First-principles data

compound  symmetry  case  theory  remark  result  lab value
barium metaantimonate  P-31m  -  PBE0  -  calculated smallest direct gap 5.338 eV  -
rutile GeO2  P42/mnm  -  AM05  doubtful: it includes the strain energy of another functional's geometry  energy relative to the P6222 structure -102.5 meV/atom  -
Zr2InC MAX phase  -  -1% uniaxial strain along [0001]  GGA-PBEsol  -  volume 17.8 Å³/atom  -
MoSTe  F-43m  on the lattice of SnSTe  GGA-PBE  -  calculated band gap 0.00 eV  -
HfTiSi2O8  I-4m2  -  GGA-PBE  -  lowest optical phonon at the zone centre (negative if imaginary) 141.0 cm⁻¹; mean electronic relative permittivity 4.878  -
ordered CdS0.5Se0.5  P-4m2  -3.6% biaxial strain in the (001) plane, other dimensions held  GGA-PBE  -  hole mass (harmonic mean over directions) 0.219 m_e; energy relative to the unstrained cell 26.82 meV/atom; mean in-plane stress, positive in tension -4.482 GPa  -
V3Te4  P6_3/m  -  r²SCAN  -  volume 23.5 Å³/atom  V3Te4 (C2/m): volume = 22.29 Å³/atom (diffraction)
SnTiO2S  Pmm2  -  HSE  -  calculated band gap 0.27 eV  -